Formula & Space group & Case & Method & Remark & Result & observed \\
\hline
Al$_{4}$Pt$_{3}$IrSr$_{2}$ & P$\bar{4}$m2, No. 115 & - & PET-OMAD-S (machine-learned potential) & - & V/N 19 Å³ per atom & - \\
ZnSiO3 & Ibam & +2% uniaxial strain along [001] & PET-OMat-S (machine-learned potential) & - & strain energy 3.052 meV/atom; uniaxial stress (tension positive) 3.434 GPa & - \\
ZnMg$_{3}$N$_{2}$O & P4/mmm, No. 123 & - & CHGNet 0.3.0 (machine-learned potential) & - & lowest zone-center optical phonon frequency (negative if imaginary) 106.5 1/cm & - \\
In$_{3}$AuCu & P2/m, No. 10 & - & r²SCAN & - & electronic density of states near the Fermi level (within about 0.2 eV) 0.360 states/eV per atom & - \\
Zn$_{2}$MgTe$_{3}$ & Imm2, No. 44 & - & GGA-PBEsol & - & relative energy vs. Cc ordering 0.176 meV/atom & - \\
In$_{2}$AuPt$_{3}$Ce$_{4}$ & Amm2, No. 38 & - & GGA-PBEsol & - & ΔE$_{f}$ -0.9 eV per atom & - \\
Ag$_{9}$Cr$_{2}$Ti & P4/mmm, No. 123 & lattice fixed to that of TiCr$_{2}$Pt$_{9}$ & r²SCAN & - & average nearest-neighbor distance ⟨d$_{NN}$⟩ 2.755 Å; mean bond length between the Ag site and its 12 nearest neighbours 2.762 Å & - \\
ZrCoNi & Cmcm & - & r²SCAN & - & mass per unit volume 8.274 g/cm³; average nearest-neighbor distance ⟨d$_{NN}$⟩ 2.480 Å; unit-cell edge length a 3.891 Å; lattice constant b 8.726 Å; lattice constant c 4.938 Å; mean bond length between the Zr site and its 15 nearest neighbours 2.902 Å & - \\
Mn$_{2}$CSb & P6$_{3}$/mmc, No. 194 & - & OFR2 & - & V/N 13 Å³ per atom & - \\
Bi$_{2}$GeO$_{5}$ & Cmc2$_{1}$, No. 36 & uniaxial strain ∥ [010]: -3.6%, transverse dimensions constant & GGA-PBEsol & - & direction-averaged hole mass m$_{h}$ (harmonic mean) 1.464 m_0; strain energy 8.703 meV/atom; uniaxial stress (tension positive) -5.292 GPa & - \\
Ga$_{5}$Al$_{3}$Ca$_{2}$ & P2, No. 3 & - & r²SCAN & - & mass per unit volume 4.173 g/cm³; average nearest-neighbor distance ⟨d$_{NN}$⟩ 2.684 Å; unit-cell edge length a 6.123 Å; lattice constant b 6.119 Å; lattice constant c 6.134 Å; β (conventional cell) 118.1 degrees & - \\
Pb$_{2}$H$_{3}$Cl & P$\bar{3}$m1, No. 164 & lattice fixed to that of Pb$_{2}$H$_{3}$Br & HSE06 & - & computed minimum direct band gap 2.555 eV; median photon energy of the optical transitions 4.802 eV & - \\
TiCu2Al & P4/mmm & - & PET-OMat-S (machine-learned potential) & - & V/N 14 Å³ per atom & TiCu2Al (Fm-3m): volume = 13.66 Å³/atom (diffraction) \\
Bi$_{2}$PbBa$_{2}$ & Cmc2$_{1}$, No. 36 & - & mTASK & - & computed band gap E$_{g}$ 0.7 eV & - \\
AlGaSnBi2 & I-4m2 & - & AM05 & doubtful & relative energy vs. P4/nmm ordering -7.696 meV/atom & - \\
WNbGe$_{2}$Si$_{2}$ & C2/m, No. 12 & external pressure of 10 GPa & GGA-PBEsol & - & V/N 14 Å³ per atom & - \\